DFT results

compound; symmetry; case; experiment; theory; remark; V/N [Å^3/atom]
NaCl-type YSe; -; -0.8% uniaxial strain along [001]; unstrained YSe (Fm-3m): volume 23.19 Å³/atom (diffraction); SevenNet-l3i5 (machine-learned potential); -; 24.1
CoIr3Ge2; P-6m2; at 6 GPa; -; PET-OMAD-S (machine-learned potential); -; 13.2
Ni4Pt3Mn; P4/mmm, no. 123; +1% biaxial strain in the (001) plane; -; r2SCAN; "not the ground state; doubtful"; 13.0
Cu2MnHfS4; I-42m; +1% biaxial strain in the (010) plane; -; PBEsol; -; 19.5